Computed values

PET-OMAD-S (machine-learned potential) predicts that Sr2HfTiO6 [P4/mmm] (at 3 GPa) has a volume of 12.6 Å³ per atom.

HSE06 gives Ge2SbScTe5 [P3m1] (under uniaxial strain of +2% in the [1-100] direction, other dimensions fixed) a calculated smallest direct gap of 0.687 eV.

PBEsol predicts that LaTiAl2O6 [R32] (at 7.5 GPa) has a net moment of 0.10 μB per atom.

PBEsol gives A15 Nb3Al [Pm-3n] (-1% biaxial strain in the (001) plane) a density of 7.543 g/cm³, a mean distance to the nearest neighbour of 2.608 Å, a shortest distance from Nb to its first shell of neighbours of 2.487 Å, a longest distance from Nb to its first shell of neighbours of 3.185 Å and a strain normal to the (001) plane of 1.220 %. Experiment gives unstrained Nb3Al (Pm-3n) a density of 7.2 g/cm³.

PET-MAD-S 1.6 (machine-learned potential) gives anatase-type ZrO2 [I41/amd] a volume of 14.4 Å³ per atom. Experiment gives ZrO2 (P21/c) a volume of 11.70 Å³/atom (diffraction).

PET-OMat-S (machine-learned potential) predicts that LaEuAl8 [Cmmm] (remark: without LO-TO splitting) has a top optical phonon of 385 cm⁻¹.

GW (G0W0 from PBE) gives aluminium nitride [Fm-3m] a calculated smallest direct gap of 7.157 eV. Experimentally, AlN (F-43m) has a smallest direct gap of 5.93 eV (film, spectroscopic ellipsometry).

B3LYP predicts that GaAlN2 [P3m1] has a calculated smallest direct gap of 4.514 eV.

WC gives InGaAlN3 [Cm] (remark: doubtful) a hole mass (harmonic mean over directions) of 0.499 m_e.

GFN1-xTB (tight binding) predicts that SiGe [P3m1] (+1% biaxial strain parallel to (0001)) (remark: without LO-TO splitting) has a top optical phonon of 416 cm⁻¹. When Si0.5Ge0.5 (diamond-type random alloy, Fd-3m) is measured, the highest zone-centre phonon is 490 cm⁻¹ (film, 300 K, Raman scattering).

PBE predicts that Ag3Sb [Pm-3m] has a lowest optical phonon at the zone centre (negative if imaginary) of 77.04 cm⁻¹.

LDA gives LaNi3B4O12 [R32] a net moment of 0.15 μB per atom.

MACE-MPA-0 (machine-learned potential) predicts that D023 zirconium trialuminide has a volume of 17.2 Å³ per atom. In experiments on it, the volume is 17.28 Å³/atom (diffraction).

GFN1-xTB (tight binding) predicts that Ga3P2As [P3m1] has a bulk modulus of 65 GPa.

r2SCAN predicts that Si3Ge5 [Cm] has a lattice constant a of 14.65 Å, a lattice constant b of 3.930 Å, a lattice constant c of 6.797 Å, a density of 4.285 g/cm³, a mean distance to the nearest neighbour of 2.398 Å and a β of the conventional cell of 117.6 °.

PBE gives Ce2SnSiO8 [I-4m2] (+2% biaxial strain in the (110) plane) an energy relative to the unstrained cell of 5.914 meV/atom and a mean in-plane stress, positive in tension of 3.288 GPa.

SevenNet-l3i5 (machine-learned potential) gives rutile GeO2 [P42/mnm] (-0.8% uniaxial strain along [100]) (remark: without LO-TO splitting) a top optical phonon of 797 cm⁻¹. In the lab, unstrained GeO2 (rutile, P42/mnm) shows a highest zone-centre phonon of 870 cm⁻¹ (single crystal, nonpolarized backscattering Raman).

r2SCAN gives YAgSi [P-62m] a bulk modulus of 94 GPa.

r2SCAN predicts that W2MoIrO8 [Cmm2] has a volume of 11.1 Å³ per atom.

MACE-MPA-0 (machine-learned potential) predicts that HgBa2CuO4 [P4/mmm] (+3% biaxial strain parallel to (001)) has a volume of 19.7 Å³ per atom.

SevenNet-0+D3(BJ) (machine-learned potential) predicts that In4TeSeS2 [P3m1] has an energy of formation of -0.46 eV per atom.

PBEsol predicts that karrooite (MgTi2O5) [Cmcm] has a lattice constant a of 3.728 Å, a lattice constant b of 9.715 Å, a lattice constant c of 9.991 Å, a density of 3.672 g/cm³, a mean distance to the nearest neighbour of 1.887 Å and a shortest distance from O to its first shell of neighbours of 1.806 Å. In experiments on it, a = 3.745, b = 9.749, c = 9.991 Å (powder XRD, on the paper's own axes) and the density is 3.66 g/cm³.

PBE predicts that zinc zirconate [R3c] (remark: doubtful) has a mean distance from the Zn site to its 6 nearest neighbours of 2.211 Å.

PBE predicts that MnV2CSn [P4/mmm] has an energy of formation of -0.16 eV per atom.